Formula & Space group & System & Functional & Calculated E$_{g}$ [eV] & observed \\
\hline
ordered Cd$_{0.25}$Zn$_{0.75}$S$_{0.75}$Se$_{0.25}$ & R3m, rhombohedral & - & DFT-LDA & 1.24 & - \\
Si$_{2}$CGe & P3m1, trigonal & (11$\bar{2}$0) surface plane, 3.5 Å thick layer & DFT-LDA & 0.00 & - \\
ordered In$_{0.5}$Al$_{0.5}$N & Pmn2$_{1}$, orthorhombic & - & HSEsol & 2.03 & In0.5Al0.5N (alloy, wurtzite, P63mc): optical gap 2.56 eV (film, sputtered on sapphire, degenerate n-type 10^20-10^21 cm-3, Burstein-Moss shifted) \\
LiLaInGa$_{5}$ & P4/mmm, tetragonal & - & GGA-PBE & 0.00 & - \\
wurtzite GaP & P6$_{3}$mc, hexagonal & (10$\bar{1}$0) surface plane, 6.6 Å thick layer & HSE06@PBE & 2.21 & GaP (P63mc): band gap 2.19 eV (nanostructure, film, 10 K, photoluminescence excitation) \\
CdZnS2 & R3m & - & PW91+U & 1.42 & - \\
WMo2S6 & Cm & - & r²SCAN+D3(BJ) & 0.99 & - \\
orthorhombic CsPbBr$_{3}$ & Pnma, orthorhombic & (0 1 0) surface plane, 9.1 Å thick layer & HSE & 4.11 & - \\
SnSb2Te4 & R-3m & sheet, 2 layers & rev-vdW-DF2 & 0.35 & - \\
BiSbTe$_{3}$ & R3m, rhombohedral & isolated sheet, 2-layer-thick film & HSE06@PBE & 0.69 & - \\
ordered Hf$_{0.75}$Zr$_{0.25}$S$_{0.5}$SeTe$_{0.5}$ & - & isolated sheet & HSEsol & 0.68 & - \\
ordered Si$_{0.5}$Ge$_{0.25}$Sn$_{0.25}$ & Pmm2, orthorhombic & - & HSE & 0.59 & - \\